Computed values

HfScC₂ (space group P6₃/mmc)
functional: DFT (PBEsol)
formation energy: -0.61 eV per atom

RhInNa₂Cl₆ (space group R3)
functional: DFT (PBEsol)
remark: without LO-TO splitting
highest zone-center phonon: 244 cm⁻¹

ordered AlAs₀.₇₅Sb₀.₂₅ (space group Pmm2)
functional: MS1
formation energy: -0.50 eV per atom

Zr4AlSn (space group I422)
functional: DFT (PBEsol)
remark: without LO-TO splitting
highest zone-center phonon: 340 cm⁻¹

Au₄PtNi₃ (space group R-3m)
functional: DFT (r2SCAN)
volume: 15.0 Å³ per atom

Ru₃Ge₂ (space group P-3m1)
functional: DFT (PBEsol)
phonon-limited resistivity at 300 K: 33.2 μΩ cm

Al₂PdSe₄ (space group I-42m)
functional: DFT (LDA)
formation energy: -0.55 eV per atom

SnGeSi8 (space group R3m)
functional: DFT (r2SCAN)
volume: 21.7 Å³ per atom

Pt₁₀RhIr (space group I4/mmm), +1.5% isotropic strain within the (001) plane
functional: PET-OMAD-S (machine-learned potential)
remark: without LO-TO splitting
highest zone-center phonon: 211 cm⁻¹

SrC2 (space group P42/mnm)
functional: DFT (LDA)
remark: without LO-TO splitting
highest zone-center phonon: 1942 cm⁻¹
measured: SrC2 (I4/mmm): highest zone-centre phonon 1847 cm⁻¹ (powder, Raman)

CaCu2SiS4 (space group I-42m)
functional: HISS
calculated band gap: 3.47 eV

KSc2NbO6 (space group R3)
functional: DFT (PBEsol)
bulk modulus: 134 GPa

ordered TiPtSn₀.₂₅Si₀.₇₅ (space group I-42m)
functional: DFT (r2SCAN)
hole mass (harmonic mean over directions): 0.699 m_e

ordered Cs₀.₅Rb₀.₅LiHgSe₂ (space group Cmm2)
functional: DFT (r2SCAN)
electron effective mass: 0.42 electron masses

Al₄Co (space group R-3m)
functional: PET-OMat-S (machine-learned potential)
bulk modulus: 100 GPa

ordered InTe₀.₅S₀.₅ (space group Pmn2₁), +1.2% uniaxial strain parallel to [001]
functional: DFT (PBEsol)
energy relative to the unstrained cell: 0.973 meV/atom
uniaxial stress, positive in tension: 0.948 GPa

SrIr2Zn (space group R-3m)
functional: DFT (r2SCAN)
density of states within about 0.2 eV of the Fermi level: 0.758 states/eV per atom
mean Fermi velocity: 2.738 10⁵ m/s
Drude plasma energy (in the basal plane): 3.105 eV
Drude plasma energy (along c): 1.040 eV
resistivity times mean free path, ρλ (mean over directions): 21.88 10⁻¹⁶ Ω m²
resistivity times mean free path, ρλ (in the basal plane): 15.02 10⁻¹⁶ Ω m²

AlInGaBAs4 (space group Pm)
functional: PBEsol+D4
formation energy: -0.07 eV per atom

BaScGa (space group P4/nmm)
functional: hybrid DFT (HSE06)
remark: without LO-TO splitting
highest zone-center phonon: 200 cm⁻¹

ZnNaSeH (space group R-3m), +1.5% isotropic strain within the (11-20) plane
functional: PET-OMAD-S (machine-learned potential)
volume: 18.5 Å³ per atom

CaAgGa2Si (space group Imm2)
functional: AM05
calculated band gap: 0.00 eV

LiPt₄Cd₃ (space group I4/mmm)
functional: DFT (r2SCAN)
formation energy: -0.44 eV per atom

Al₂InYN₄ (space group I-4), +1.5% isotropic strain within the (001) plane
functional: PET-OMAD-S+D3(BJ) (machine-learned potential)
energy relative to the unstrained cell: 2.060 meV/atom
mean in-plane stress, positive in tension: 1.564 GPa

ordered Sc₀.₇₅In₀.₂₅N (space group Pm-3m), -2% uniaxial strain parallel to [111]
functional: DFT (r2SCAN)
energy relative to the unstrained cell: 5.851 meV/atom
uniaxial stress, positive in tension: -7.521 GPa

TiNbMoZn (space group P4mm), -3% uniaxial strain along [001], other dimensions held
functional: DFT (r2SCAN)
density of states within about 0.2 eV of the Fermi level: 0.765 states/eV per atom
mean Fermi velocity: 3.057 10⁵ m/s
energy relative to the unstrained cell: 10.61 meV/atom
uniaxial stress, positive in tension: -7.599 GPa

Mn₂B (space group I4/mcm)
functional: rSCAN
density of states within about 0.2 eV of the Fermi level: 0.787 states/eV per atom

KBaAs (space group F-43m)
functional: PET-OMat-S (machine-learned potential)
formation energy: -0.76 eV per atom

TlKTe₂ (space group I4/mcm)
functional: DFT (LDA)
volume: 32.3 Å³ per atom

InSCl (space group P2₁/m)
functional: PET-OMat-S+D3(BJ) (machine-learned potential)
remark: doubtful: it relaxed to a cell whose proportions differ from the given one's by over 8%
volume: 26.0 Å³ per atom

CsMg4Sb3 (space group P4/mmm), at 2 GPa
functional: GW (G0W0 from HSE06)
calculated band gap: 1.50 eV

Bi₂SrBa₃O (space group Immm)
functional: r2SCAN+rVV10
remark: doubtful: the cell and its end members may not have kept one structure
energy of mixing from Ba4Bi2O and Sr4Bi2O in the I4/mmm structure: -15.03 meV/atom

Ga₂CuAgO₄ (space group P-6m2), -1.2% isotropic strain within the (0001) plane
functional: r2SCANh
calculated band gap: 1.47 eV